DFT results

Within HSE06, Al2LiAgSe4 in I-4, no. 82 is found to have an E_f of -1.0 eV/atom.
Pt2LaMgP2 in P-3m1, no. 164 was studied in vdW-DF-C09, where its E_f equals -1.0 eV/atom.
AlZnCuAg in F-43m, no. 216 was studied in HSE06, where its frequency of the lowest Γ-point optical mode (negative values denote imaginary frequencies) equals 112.0 cm^-1.
Within PBEsol, ScSrF5 in P-1, no. 2 (constrained to the SrAuF5 lattice) is found to have an average nearest-neighbour interatomic distance of 2.039 Å and a mean bond length between the Sc site and its 4 nearest neighbours of 1.938 Å.
In experiments on unstrained In2O3 (cubic bixbyite, Ia-3), the highest zone-centre phonon is 628 cm⁻¹ (powder, 300 K, Raman scattering). Within PBEsol, In2O3 in C2/m, no. 12 (-3% uniaxial deformation along [100]) (remark: without LO-TO splitting) is found to have a highest-frequency Γ mode without LO–TO splitting of 663 cm^-1.
Pd2NiGe4 in R-3m was studied in HSE12s+SOC, where its calculated band gap E_g equals 0.0 eV.
Ga2Cu2Se3Te in C2, no. 5 was studied in r2SCAN, where its E_f equals -0.5 eV/atom.
Within r2SCAN, SnPbY2O6 in R-3, no. 148 is found to have an E_f of -2.6 eV/atom.
Ta4Rh3 in P6/mmm was studied in optB86b-vdW, where its volume per atom equals 16 Å³ per atom.
CoYLa in Immm, no. 71 (at a pressure of 6 GPa) was studied in r2SCAN, where its lattice constant a equals 3.517 Å, its cell length b equals 6.835 Å, its lattice parameter c equals 11.59 Å, its ρ equals 6.835 g/cm³, its average nearest-neighbour interatomic distance equals 2.606 Å and its min. Co–1NN distance equals 2.517 Å.
PtSiS in Pca21, no. 29 (at a pressure of 5 GPa) was studied in GLLB-SC, where its calculated band gap E_g equals 1.8 eV.
LaBr2I in R-3m, no. 166 was studied in vdW-DF-cx, where its orientationally averaged effective hole mass (harmonic average) equals 1.080 m₀.
Experiment gives unstrained CdCN2 (R-3m) a volume of 13.10 Å³/atom (diffraction). Within PBEsol, CdCN2 in R-3m (+0.5% biaxial strain in the (0001) plane) is found to have a volume per atom of 13 Å³ per atom.
In the lab, TeO2 (alpha-TeO2 (paratellurite), P41212) at ambient pressure shows a smallest direct gap of 3.79 eV (powder, diffuse reflectance spectroscopy). TeO2 in C2, no. 5 (at a pressure of 4.5 GPa) was studied in HSE06, where its calculated E_g^dir equals 4.158 eV.
Within PBEsol, InZnRu6V4 in I4/mmm, no. 139 is found to have a compression modulus of 237 GPa.
Within LDA, Zn3CaSeTe3 in R3m, no. 160 (ε_biax = +1.6% in the (0001) plane) is found to have a volume per atom of 29 Å³ per atom.
Within HISS, InBiO4 in Cmmm (+1.5% biaxial strain in the (001) plane, other dimensions held) is found to have a calculated band gap E_g of 1.9 eV.
AuCu3F8 in C2/m, no. 12 was studied in HSE06+D3(BJ) (remark: not the ground state), where its Γ-point frequency of the computational cell's topmost phonon branch equals 563.8 cm^-1, its maximum atom-resolved spin moment equals 0.840 μ_B and its AuF2–CuF2 mixing energy (Cmce endmembers as reference) equals -8.585 meV atom⁻¹.
Within rev-vdW-DF2, MgNa2Ba in Fm-3m, no. 225 is found to have a volume per atom of 38 Å³ per atom.
W2InNaO8 in P-3m1, no. 164 was studied in optB88-vdW, where its orientationally averaged effective hole mass (harmonic average) equals 2.768 m₀.
LaCoNiAs2 in I-4m2 was studied in rMS-RPBEl (remark: doubtful: it relaxed to a cell whose proportions differ from the given one's by over 8%), where its net magnetic moment μ equals 0.3 μ_B/atom.
Within SevenNet-l3i5 (machine-learned potential), Ni4Cr in I4/m, no. 87 is found to have a volume per atom of 11 Å³ per atom.
Within PBEsol, HgRb2GeSe4 in I-42m, no. 121 (ε_biax = -1.5% in the (100) plane) is found to have a calculated E_g^dir of 1.622 eV.
Experiment gives ZnCu2SiS4 (Pmn21) at ambient pressure a volume of 18.26 Å³/atom (296 K, diffraction). Within SevenNet-l3i5 (machine-learned potential), wurtz-stannite ZnCu2SiS4 (at a pressure of 2.5 GPa) is found to have a volume per atom of 18 Å³ per atom.